DFT results

Hg1 Na2 Se4 Si1 in I-42m | r²SCAN (remark: without LO-TO splitting) | top optical phonon 430 cm-1
ordered Ca2PCl0.5Br0.5 in P2/m, fixed Sr4P2ClBr cell | PBEsol (remark: without LO-TO splitting) | top optical phonon 256 cm-1
Ga1 In1 Te3 in Cmc21 | LDA (remark: without LO-TO splitting) | top optical phonon 231 cm-1
K4IBrCl2F4 in Amm2, -1.5% biaxial strain in the (001) plane | r²SCAN (remark: without LO-TO splitting) | top optical phonon 362 cm-1
beta-cristobalite SiO2 in I-42d, under biaxial strain of +3% in the (110) plane | PBEsol (remark: without LO-TO splitting) | top optical phonon 1116 cm-1; vs expt.: unstrained SiO2 (rutile (stishovite), P42/mnm): highest zone-centre phonon 967 cm⁻¹ (Raman scattering)
wurtzite ZnTe, under biaxial strain of +3% in the (11-20) plane | PBEsol+D3(BJ) (remark: without LO-TO splitting) | top optical phonon 192 cm-1; vs expt.: unstrained ZnTe (zinc blende, F-43m): highest zone-centre phonon 177 cm⁻¹ (single crystal, 300 K, off-resonance Raman)
B1 N1 in P-6m2, +0.5% [0001] uniaxial strain | r²SCAN+rVV10 (remark: without LO-TO splitting) | top optical phonon 1375 cm-1; vs expt.: unstrained B1 N1 (hexagonal, AA' stacking, P63/mmc): highest zone-centre phonon 1367 cm⁻¹ (infrared spectroscopy)
Ge1 Hf4 Ni1 in I422 | PBEsol (remark: without LO-TO splitting) | top optical phonon 238 cm-1
In2Ga2AlAs5 in Imm2, on the lattice of In2Ga2AlSb5 | PET-OMAD-S (machine-learned potential) (remark: without LO-TO splitting) | top optical phonon 266 cm-1
MgZr3N in Pmmm, -2.4% uniaxial strain along [100] | HSE06 (remark: without LO-TO splitting) | top optical phonon 617 cm-1
CsMgAgTe2 in Cmme | optPBE-vdW (remark: without LO-TO splitting) | top optical phonon 277 cm-1
Lu2O2Te in P-3m1, +1% biaxial strain in the (10-10) plane, other dimensions held | HSE06 (remark: without LO-TO splitting) | top optical phonon 470 cm-1
Ag2 Au1 Mn1 S4 in I-42m, under biaxial strain of -0.5% in the (001) plane | PBEsol (remark: without LO-TO splitting) | top optical phonon 401 cm-1
Bi1 Hf2 Ir2 Sb1 in P-4m2 | PBEsol (remark: without LO-TO splitting) | top optical phonon 190 cm-1
MgSF in C2/m | vdW-DF-cx (remark: without LO-TO splitting) | top optical phonon 504 cm-1
BaYPd2P2 in P-3m1 | HSE06 (remark: without LO-TO splitting) | top optical phonon 297 cm-1
Fr1 I4 Rb3 in Cmmm, fixed FrK3I4 cell | r²SCAN (remark: without LO-TO splitting) | top optical phonon 96 cm-1
Li1 O4 Re1 in I-4 | PBEsol (remark: without LO-TO splitting) | top optical phonon 1014 cm-1
Al3 Co1 Ti2 in P4/mmm, fixed Mn2CoAl3 cell | MACE-MPA-0 (machine-learned potential) (remark: without LO-TO splitting) | top optical phonon 468 cm-1
BaAu2HfSe3S in P1 | PBEsol (remark: without LO-TO splitting) | top optical phonon 337 cm-1
chalcopyrite AgGaSe2 in I-42d, pressurized to 6 GPa | LDA (remark: without LO-TO splitting) | top optical phonon 280 cm-1; vs expt.: AgGaSe2 (I-42d) at ambient pressure: highest zone-centre phonon 252.1 cm⁻¹ (polarised infrared spectroscopy)
F4 In1 Li1 in Cmmm | PBEsol (remark: without LO-TO splitting) | top optical phonon 503 cm-1
Na2SiN2 in C2/m, on the lattice of Na2CN2 | PBEsol (remark: without LO-TO splitting) | top optical phonon 1343 cm-1
Sr2SiO4 in I4/mmm | PBEsol (remark: without LO-TO splitting) | top optical phonon 619 cm-1